Computed values

[DFT (r2SCAN)] Sr4CaO5 in P2/m: volume = 17.2 Å³/atom
[r2SCAN+rVV10] BaLi2Si in Pmmn, no. 59: volume = 24.4 Å³/atom; vs experiment: volume 25.00 Å³/atom (diffraction)
[r2SCAN+rVV10] GeSi7 in Pbam, no. 55: volume = 20.6 Å³/atom
[DFT (r2SCAN)] Co2IrPt2 in R-3m: volume = 13.6 Å³/atom